First-principles data

crystal & symmetry & case & functional & result & measured \\
\hline
trigonal AsGaInP & P3m1 & - & r²SCANh & calculated smallest direct gap 0.752 eV & - \\
hexagonal tungsten trisulfide & P6/mmm & - & PET-OMat-S (machine-learned potential) & volume 27.7 Å³/atom & - \\
Ge7Sn & P3m1 & - & HSE06 & calculated band gap 0.00 eV & Ge7Sn (alloy, Fd-3m): band gap 0.49 eV (film, 4 K, photoluminescence peak) \\
tetragonal Ba$_2$O$_6$TiZr & P4/mmm & -1.2% (001) biaxial strain & PBEsol & calculated band gap 2.24 eV & unstrained Ba2O6TiZr (alloy, Pm-3m): band gap 3.3 eV (diffuse reflectance) \\